Simulation summary

Task: estimate the DFT (r2SCAN) result for CuInW2O8 (space group #15).
Answer: bulk modulus B 137 GPa

Q: What does DFT (r2SCAN) give for AlSiSe (space group #166)?
A: The bulk modulus B is 28 GPa.

Task: estimate the DFT (r2SCAN) result for MnCo3B4 (space group #6).
Answer: bulk modulus B 269 GPa

Task: estimate the DFT (r2SCAN) result for Ta2NbPd3 (space group #51).
Answer: bulk modulus B 217 GPa

Task: estimate the DFT (r2SCAN) result for Ca2Pt2Sb (space group #15).
Answer: bulk modulus B 84 GPa

Q: What does r²SCAN+rVV10 give for BaAl2Ge2 (space group #62)?
A: The bulk modulus B is 60 GPa.

Q: What does DFT (r2SCAN) give for ReOs (space group #187)?
A: The bulk modulus B is 414 GPa.

Q: What does r²SCAN+U+rVV10 give for pyrochlore Lu2V2O7 (space group Fd-3m)?
A: The bulk modulus B is 224 GPa.

Q: What does r²SCAN+rVV10 give for RhNb9Se20 (space group #2)?
A: The bulk modulus B is 37 GPa.

Q: What does r²SCAN+rVV10 give for Zr4BN3 (space group #166)?
A: The bulk modulus B is 236 GPa.

Task: estimate the r²SCAN+rVV10 result for SmIrIn2 (space group Cmcm).
Answer: bulk modulus B 104 GPa

Q: What does r²SCAN+rVV10 give for MnP-type PtGe?
A: The bulk modulus B is 169 GPa.

Task: estimate the DFT (LDA) result for ScNi3As2 (space group C2/m).
Answer: bulk modulus B 173 GPa

Q: What does DFT (r2SCAN) give for SrAs2P (space group #12)?
A: The bulk modulus B is 46 GPa.

Task: estimate the r²SCAN+rVV10 result for K3SnTe3 (space group #14).
Answer: bulk modulus B 16 GPa

Q: What does r²SCAN+rVV10 give for Cu6MnWSe8 (space group #115)?
A: The bulk modulus B is 40 GPa.

Q: What does r²SCAN+rVV10 give for AgPbCuTe3 (space group #11)?
A: The bulk modulus B is 41 GPa.

Task: estimate the r²SCAN+rVV10 result for α-Sn (space group #227).
Answer: bulk modulus B 45 GPa
Experimentally, it has a bulk modulus of 42.5 GPa (semiconducting form).

Task: estimate the DFT (r2SCAN) result for Sr2Hf7O16 (space group #148).
Answer: bulk modulus B 197 GPa

Task: estimate the DFT-PBEsol result for pyrochlore Y2Ti2O7 (space group #227).
Answer: bulk modulus B 200 GPa
When Y2Ti2O7 (Fd-3m) is measured, the bulk modulus is 204 GPa (high-pressure X-ray diffraction).

Task: estimate the DFT (r2SCAN) result for Hf2MoIn (space group #225).
Answer: bulk modulus B 145 GPa

Q: What does DFT-PBEsol give for Ti3Se4 (space group #176)?
A: The bulk modulus B is 68 GPa.

Task: estimate the DFT (r2SCAN) result for Cu2Au5Al (space group #55).
Answer: bulk modulus B 152 GPa

Q: What does r²SCAN+rVV10 give for Ca2GaSnN (space group P21/m)?
A: The bulk modulus B is 55 GPa.